Computed values

* Ge6STe5 [P1, No. 1], +1.5% (001) biaxial strain, out-of-plane dimension fixed: HSE06@PBE calculated VBM–CBM gap 0.78 eV
* Ga2SeS [P6_3mc, No. 186], +1.5% (0001) biaxial strain, out-of-plane dimension fixed: MACE-MPA-0+D3(BJ) (machine-learned potential) energy relative to the unstrained structure 4.278 meV atom⁻¹, average in-plane normal stress (+ tensile, − compressive) 1.827 GPa
* SnPbGe2 [R3m, No. 160], uniaxial [0001] strain of +0.5%: MACE-MPA-0 (machine-learned potential) mean atomic volume 30.4 Å³ per atom
* VMoC [P3m1, No. 156], biaxially strained by +1% in the (11-20) plane: DFT-r2SCAN average DOS within approximately ±0.2 eV of the Fermi level 0.488 states/eV per atom, average Fermi velocity 4.729 10⁵ m/s, energy relative to the unstrained structure 3.985 meV atom⁻¹, average in-plane normal stress (+ tensile, − compressive) 5.559 GPa
* AgCrS2 [R3m]: DFT-PBEsol calculated VBM–CBM gap 0.65 eV
* InAlPAs [R3m, No. 160]: PBE+D3 (remark: without LO-TO splitting) maximum zone-center phonon frequency (no LO-TO splitting) 372 cm⁻¹
* PbZrO2Se [P4/mmm, No. 123]: DFT-PBEsol calculated VBM–CBM gap 0.90 eV
* Sn5S3Se7 [Cm, No. 8]: B3LYP calculated minimum direct band gap 1.718 eV
* fluorite-type cobalt disilicide, biaxially strained by -4.5% in the (001) plane: AM05 average DOS within approximately ±0.2 eV of the Fermi level 0.346 states/eV per atom, average Fermi velocity 6.997 10⁵ m/s, energy relative to the unstrained structure 39.91 meV atom⁻¹, average in-plane normal stress (+ tensile, − compressive) -11.18 GPa
* NiPtAg6Cu8 [Pm, No. 6], biaxially strained by +2.4% in the (010) plane: PET-OMAD-S (machine-learned potential) energy relative to the unstrained structure 10.96 meV atom⁻¹, average in-plane normal stress (+ tensile, − compressive) 5.251 GPa
* gadolinium mononitride [Fm-3m, No. 225]: PET-OMat-S (machine-learned potential) mean atomic volume 15.5 Å³ per atom [measured: volume 15.62 Å³/atom (diffraction)]
* AsSbSTe2 [Cm]: HSE06@PBE calculated minimum direct band gap 0.595 eV
* cobalt [Fm-3m, No. 225]: MEAM (force field) Hill-averaged shear modulus GH 88.49 GPa, modulus of elasticity (Hill average) 230.6 GPa, stiffness matrix element C11 279.9 GPa, stiffness matrix element C12 152.4 GPa, stiffness matrix element C44 110.2 GPa [measured: Young's modulus 199.7 GPa (β (fcc), 298 K), C11 225 GPa (298 K), C12 160 GPa (298 K), C44 92 GPa (298 K); Co (P63/mmc): shear modulus 76.5 GPa]
* aluminum, biaxially strained by -1% in the (001) plane: PBEsol+D3(BJ) mean atomic volume 15.3 Å³ per atom [measured: unstrained Al (Fm-3m): volume 16.60 Å³/atom (diffraction)]
* Ag3Cu3Sn2 [Amm2, No. 38], biaxially strained by +2% in the (010) plane: DFT-PBE mean atomic volume 17.5 Å³ per atom
* Sn3SSeTe [C2, No. 5], C2-ordered, unlike-pair fraction 57%: DFT-PBE volumetric mass density 5.717 g/cm³, average distance from each atom to its closest neighbor 2.905 angstrom, a 7.484 angstrom, b-axis length 13.13 angstrom, unit-cell parameter c 7.484 angstrom, β angle of the conventional unit cell 110.0 °
* TbCo2Ni3 [Cmmm, No. 65], +2% (100) biaxial strain, out-of-plane dimension fixed: DFT-PBEsol average DOS within approximately ±0.2 eV of the Fermi level 1.820 states/eV per atom, near-EF spin polarization -75.91 %, largest atomic spin magnetic moment 5.761 μ_B, energy relative to the unstrained structure 11.73 meV atom⁻¹, average in-plane normal stress (+ tensile, − compressive) 6.790 GPa
* LAO [P3m1, No. 156]: GW (G0W0 from PBE) calculated VBM–CBM gap 3.53 eV [measured: LaAlO3 (perovskite, R-3c): band gap 5.6 eV]
* zinc-blende SiGe: optB88-vdW mean atomic volume 22.2 Å³ per atom
* In4Te2SeS, sheet, +1.5% uniaxial strain along a shortest lattice vector: r2SCAN+rVV10 (remark: doubtful) valence band maximum below the vacuum level 5.60 eV
* Zr6GaSn [P-6m2, No. 187], biaxially strained by -3% in the (0001) plane: DFT-PBE a 6.038 angstrom, unit-cell parameter c 5.230 angstrom, volumetric mass density 7.399 g/cm³, average distance from each atom to its closest neighbor 2.990 angstrom, distance from gallium to the closest atom in its first coordination shell 3.019 angstrom, maximum distance from Ga to its first-shell neighbors 3.127 angstrom
* CsCNTe [Pnma, No. 62]: PBE+D3(BJ) me* 0.90 m0
* ZrHfCN [Cm], +1% biaxial strain in the (010) plane: DFT-r2SCAN maximum distance from Zr to its first-shell neighbors 2.361 angstrom, out-of-plane strain normal to (010) -0.502 %
* RuPd2NiSi4 [Pm, No. 6], uniaxial [100] strain of -2.4%: MACE-MPA-0 (machine-learned potential) mean atomic volume 13.8 Å³ per atom
* cobalt diantimonide [Pa-3, No. 205]: DFT-PBE volumetric mass density 8.175 g/cm³, average distance from each atom to its closest neighbor 2.581 angstrom, a 6.264 angstrom, closest interatomic contact involving cobalt 2.581 angstrom [measured: CoSb2 (P21/c): density 8.34 g/cm³ (300 K)]
* HfSTe, two-dimensional (2D) nanosheet, -1% in-plane biaxial strain: DFT-PBE average DOS within approximately ±0.2 eV of the Fermi level 0.226 states/eV per atom, energy relative to the unstrained structure 2.241 meV atom⁻¹, mean in-plane stress (σxx + σyy)/2 (negative in compression) -0.778 N/m
* MgSnO2 [I4mm, No. 107]: HSE06@PBE calculated VBM–CBM gap 2.86 eV
* Ge5C3 [P-43m, No. 215], ε = +2% along [001], all other strain components zero: GFN1-xTB (tight binding) minimum optical phonon frequency ω_min at the Γ point (imaginary modes negative) 114.6 cm⁻¹
* La2Sc4InGaN8 [Cmmm]: DFT-HSE06 calculated minimum direct band gap 1.012 eV
* MoSSe, two-dimensional (2D) nanosheet, -1% in-plane biaxial strain: DFT-PBEsol minimum optical phonon frequency ω_min at the Γ point (imaginary modes negative) 207.8 cm⁻¹
* elpasolite Rb2NaYF6 [Fm-3m, No. 225]: DFT-PBE bulk elastic modulus 34 GPa
* Na2TaNbO6 [C2, No. 5]: SevenNet-l3i5 (machine-learned potential) bulk elastic modulus 68 GPa